DFT results

When La2Ru2Zn (space group Immm) is calculated with r2SCAN+rVV10, the volume per atom is 21.1 Å^3/atom.
We ran Stillinger-Weber (force field) on CdS (space group R3m) (remark: without LO-TO splitting) and found that its maximum zone-center phonon frequency (no LO-TO splitting) is 383 cm^-1. Experiment gives CdS (F-43m) a highest zone-centre phonon of 246 cm⁻¹ (film, 4.1 nm, 100 K, in situ resonant Raman).
We ran HISS+SOC on Si3Ge3N8 (space group R-3m) and found that its computed band-gap energy is 4.85 eV.
When CaGeP2 (space group I-42d) is calculated with SCAN0, the computed lowest direct bandgap is 3.114 eV.
When KMg4As3 (space group P4/mmm) is calculated with r2SCAN, the volume per atom is 25.4 Å^3/atom.
We ran r2SCAN0 on K2BaSrI6 (space group R3) (-1.5% biaxial strain in the (0001) plane, other dimensions held) and found that its computed lowest direct bandgap is 6.185 eV.
We ran PBEsol on ReO3-type CaZrF6 (+0.8% biaxial strain parallel to (001)) and found that its volume per atom is 19.6 Å^3/atom.
We ran WC on Al2NP (space group Pmc21) (-3% uniaxial strain along [010]) and found that its computed band-gap energy is 0.70 eV.